DFT results

SevenNet-l3i5 (machine-learned potential) gives TiAl2GaO6 [R3] a formation enthalpy of -2.6 eV per atom.
PBE predicts that tetragonal CuOsZr₂ [P4/mmm] has a calculated band gap of 0.0 eV.
r2SCANh predicts that a sheet of GeSb2Se2Te2 [R3m] (1 layer) has a calculated direct gap Eg,dir of 0.935 eV.
PET-OMat-S (machine-learned potential) predicts that Pb_Ge (next to 4 Pd and 5 Pt) in monoclinic GePdPt [Cm] (site fraction 1/9) has a substitution energy E_sub of 1.9 eV.
PBE gives the (11-20) surface of InGaNAs [R3m] (7.6 Å film) a valence band maximum below the vacuum level of 5.0 eV.
PBE predicts that orthorhombic ordered Sc₂Hf₀.₅Zr₀.₅O₅ [Amm2] has an electron effective mass of 2.28 m₀.
HSE06@PBE predicts that a sheet of Bi2Te2S [R3m] (2 layers) has a calculated direct gap Eg,dir of 0.962 eV. When bulk Bi2Te2S (R-3m) is measured, the band gap is 0.22 eV (polycrystal, from the Seebeck coefficient against temperature).
PBE predicts that a slab cut parallel to the (110) plane of CInNZr (thickness t ≈ 9 Å (ordered-cell indices), Tl substitution at the outermost In sites) has a WF of 3.2 eV.
PBEsol gives triclinic HfN₈PbSi₄ [P1] (remark: doubtful: it includes the strain energy of another functional's geometry) a PbSi₂N₄–HfSi₂N₄ mixing energy (Cc endmembers as reference) of 28.55 meV/atom.
SCAN predicts that a sheet of Ge2SeS has a calculated band gap of 1.2 eV.
PBEsol predicts that the rhombohedral C₂InV (11-20) surface [R3m] (6.8 Å thick layer) has a calculated direct gap Eg,dir of 0.398 eV.
PBE gives a two-dimensional structure of AlGaIn₄Se₆ (remark: doubtful) a valence band maximum below the vacuum level of 5.9 eV.